Computed values

[r²SCANh] rocksalt uranium monoxide: spin magnetic moment of U = 1.79 μ_B
[vdW-DF3-opt2] U3Si [I4/mcm]: spin magnetic moment of U = 0.00 μ_B
[MS2] uranium tetraboride [P4/mbm]: spin magnetic moment of U = 1.12 μ_B
[r²SCAN+D4] uranium trisilicide [Pm-3m]: spin magnetic moment of U = 1.02 μ_B
[optB86b-vdW] uranium(IV) oxide [Fm-3m]: spin magnetic moment of U = 1.68 μ_B [measured: ordered moment = 1.74 μB (fluorite, for U, 5 K)]
[rVV10] uranium mononitride [Fm-3m]: spin magnetic moment of U = 1.12 μ_B [measured: ordered moment = 0.75 μB (rocksalt, for U, neutron diffraction)]
[PBE+D3] AlB2-type uranium diboride: spin magnetic moment of U = 0.00 μ_B
[PBE+D3] URu2Si2 [I4/mmm]: spin magnetic moment of U = 1.72 μ_B [measured: ordered moment = 0.03 μB (for U, approximate saturation moment)]